1. ordered Mg0.25Zn0.75O (space group P3m1, #156), -3% (0001) biaxial strain: GGA-PBE volume 11.9 Å³/atom
2. cubic In2Ge2O7, +2.4% (001) biaxial strain: r²SCAN volume 10.9 Å³/atom; vs measured: unstrained In2Ge2O7 (C2/m): volume 12.54 Å³/atom (diffraction)
3. Mo1 Nb1 S1 Se3 (space group P3m1, #156), +3% (0001) biaxial strain: PBE+D3(BJ) volume 20.8 Å³/atom
4. beta-tin Si: r²SCAN volume 15.2 Å³/atom; vs measured: Si (Fd-3m): volume 20.02 Å³/atom (298 K, diffraction)
5. Mn3 Si1 (space group Pm-3m, #221): GGA-PBE volume 11.6 Å³/atom; vs measured: Mn3 Si1 (Fm-3m): volume 11.67 Å³/atom (diffraction)
6. ordered Hf0.8Zr0.2N (space group I4/m, #87), +0.8% (001) biaxial strain: GGA-PBEsol volume 11.6 Å³/atom
7. Cu1 O1 (space group P4_2/mmc, #131): r²SCAN volume 10.7 Å³/atom; vs measured: Cu1 O1 (C2/c): volume 9.85 Å³/atom (diffraction)
8. Br5 Cl3 Hf1 Ti1 (space group P1, #1), -3% (001) biaxial strain: PBE+D3(BJ) volume 28.1 Å³/atom
9. Mn2 P2 Pt1 Ru1 (space group Pmn2_1, #31): MACE-MPA-0 (machine-learned potential) volume 13.8 Å³/atom
10. Co1 Mn1 Ni6 (space group P4/mmm, #123), -1.5% [001] uniaxial strain: GGA-PBE volume 11.1 Å³/atom
11. Ca1 Os1 S3 (space group I4/mcm, #140): MACE-MPA-0 (machine-learned potential) volume 19.0 Å³/atom
12. Ge2 Ta1 Ti1 (space group Cmmm, #65): PET-OMat-S (machine-learned potential) volume 16.7 Å³/atom
13. Mn1 Se3 Sn1 (space group R3, #146), collinear AFM, moments changing sign from one (0001) plane to the next: GGA-PBE volume 24.8 Å³/atom
14. CsCl-type RuAl, under 3 GPa: GGA-PBE volume 13.4 Å³/atom; vs measured: RuAl (Pm-3m) at ambient pressure: volume 13.39 Å³/atom (diffraction)
15. O2 Ti1 (space group Fd-3m, #227): GGA-PBE volume 24.6 Å³/atom; vs measured: O2 Ti1 (P42/mnm): volume 10.40 Å³/atom (diffraction)
16. Cu1 O6 Sn5 (space group Cm, #8), under 10 GPa: PBE+D3(BJ) volume 14.2 Å³/atom
17. H4 K1 N2 Na1 (space group Pm, #6): PET-OMat-S (machine-learned potential) volume 12.6 Å³/atom
18. Hf1 Mo2 N4 W1 (space group P2/m, #10): PET-OMat-S (machine-learned potential) volume 10.5 Å³/atom
19. Cr1 Pt1 Se2 (space group P-3m1, #164): GGA-PBE volume 18.4 Å³/atom
20. beta-Ge3N4, +1% [1-100] uniaxial strain: GGA-PBEsol volume 12.4 Å³/atom
21. Ge2 O6 Sn1 Ti1 (space group P4/mmm, #123): GGA-PBEsol volume 12.1 Å³/atom
22. ordered CdS0.5Se0.5 (space group R3m, #160): PET-OMat-S (machine-learned potential) volume 28.0 Å³/atom
23. VO2(B), -2% [100] uniaxial strain: MACE-MPA-0 (machine-learned potential) volume 11.9 Å³/atom; vs measured: unstrained VO2 (C2/m): volume 11.42 Å³/atom (diffraction)
24. Hg4 S5 Sn2 Te1 (space group P3m1, #156): DFT-LDA volume 21.8 Å³/atom